Simulation summary

Q: What does PBE give for NbTaTiN₃ (space group C2, #5)?
A: The average volume per atom is 10.4 Å^3/atom.

Q: What does PBEsol give for SnTi₂SrS₆ (space group P4/mmm, #123) (pressure: 2 GPa)?
A: The average volume per atom is 20.3 Å^3/atom.

Task: estimate the PET-MAD-S 1.6 (machine-learned potential) result for BAlP₂ (space group P-4m2, #115).
Answer: average volume per atom 15.8 Å^3/atom

Q: What does PET-OMAD-S (machine-learned potential) give for Cu₄LiPAs₂ (space group P4/mmm, #123) (pressure: 12 GPa)?
A: The average volume per atom is 15.6 Å^3/atom.

Q: What does PBE+D3(BJ) give for ordered Ti₀.₅Hf₀.₅S₂ (space group P-3m1, #164)?
A: The average volume per atom is 19.8 Å^3/atom.

Q: What does rVV10 give for PtSnTe₄ (space group P-3m1, #164)?
A: The average volume per atom is 29.4 Å^3/atom.

Task: estimate the r²SCAN result for TiRuTe (space group F-43m) (+4.5% biaxial strain in the (111) plane).
Answer: average volume per atom 19.9 Å^3/atom

Q: What does r²SCAN give for Cu3PS4 (space group Pm)?
A: The average volume per atom is 17.4 Å^3/atom.
In experiments on Cu3PS4 (Pmn21), the volume is 17.52 Å³/atom (diffraction).

Task: estimate the PBE result for GeZrO₃ (space group Pm-3m, #221).
Answer: average volume per atom 14.2 Å^3/atom

Q: What does r²SCAN give for L12 AuPd₃ (+1% equibiaxial strain in (110))?
A: The average volume per atom is 15.8 Å^3/atom.

Q: What does EAM (force field) give for B2 CoAl (space group Pm-3m)?
A: The average volume per atom is 13.1 Å^3/atom.

Task: estimate the SevenNet-0 (machine-learned potential) result for ordered AlSb₀.₇₅P₀.₂₅ (space group Amm2, #38) (ordered Imm2 structure).
Answer: average volume per atom 27.4 Å^3/atom

Task: estimate the PBE result for zinc-blende GaP (space group F-43m).
Answer: average volume per atom 20.9 Å^3/atom
Experimentally, it has a volume of 20.24 Å³/atom (diffraction).

Task: estimate the GFN1-xTB (tight binding) result for ordered Ga₀.₇₅Al₀.₂₅N (space group P3m1, #156) (pressure: 10 GPa).
Answer: average volume per atom 11.8 Å^3/atom

Task: estimate the PBE result for B₄AsN₃ (space group P-43m, #215).
Answer: average volume per atom 7.8 Å^3/atom

Task: estimate the GFN1-xTB (tight binding) result for rock-salt VC (space group Fm-3m).
Answer: average volume per atom 8.8 Å^3/atom
In experiments on VC (Fm-3m), the volume is 9.14 Å³/atom (diffraction).

Q: What does optB88-vdW give for Ag₂AuZn (space group Pmm2, #25)?
A: The average volume per atom is 16.8 Å^3/atom.

Task: estimate the PET-MAD-S 1.6 (machine-learned potential) result for In₃Y₂N₅ (space group Immm, #71).
Answer: average volume per atom 13.4 Å^3/atom

Q: What does PBEsol+U give for tetragonal PbTiO3 (space group P4mm)?
A: The average volume per atom is 12.4 Å^3/atom.
As measured, PbTiO3 (P4mm) has a volume of 12.68 Å³/atom (298 K, diffraction).

Q: What does PBEsol give for WMg (space group Cmmm, #65)?
A: The average volume per atom is 16.6 Å^3/atom.
Experiment gives WMg (P2/c) a volume of 32.58 Å³/atom (diffraction).

Task: estimate the PBEsol result for SrSiAs (space group R3, #146).
Answer: average volume per atom 25.1 Å^3/atom

Task: estimate the MACE-MPA-0 (machine-learned potential) result for RuAl₂BaO₆ (space group P2₁/m, #11).
Answer: average volume per atom 15.2 Å^3/atom

Task: estimate the MACE-MPA-0 (machine-learned potential) result for NbHfPb₂O₆ (space group P4/mmm, #123).
Answer: average volume per atom 14.1 Å^3/atom

Task: estimate the PBE result for ordered In₀.₅Ga₀.₅AlS₃ (space group Cm, #8).
Answer: average volume per atom 20.7 Å^3/atom